DFT results

1. tetragonal HgInKNa (space group P4/nmm): DFT-r2SCAN cell volume per atom 31 A^3/atom
2. ScTaC2 (space group P63/mmc), -0.5% biaxial strain in the (11-20) plane: DFT-PBE DOS within ~0.2 eV of E_F 0.151 states/eV per atom, energy relative to the unstrained structure 0.900 meV/atom, average in-plane stress (tensile positive) -2.368 GPa
3. orthorhombic CuOScSe (space group Pmm2): optB88-vdW (remark: doubtful: the gap is so narrow that the bands may be inverted) direction-averaged hole mass m_h (harmonic mean) 1.597 m₀
4. monoclinic ordered In0.25Ga0.75N (space group Pm), uniaxially strained by +2% along [010]: HSE06@PBE calculated band-gap energy 2.0 eV [lab value: In0.25Ga0.75N (alloy, P63mc): band gap 2.55 eV (film, 105 nm, 295 K, optical transmission)]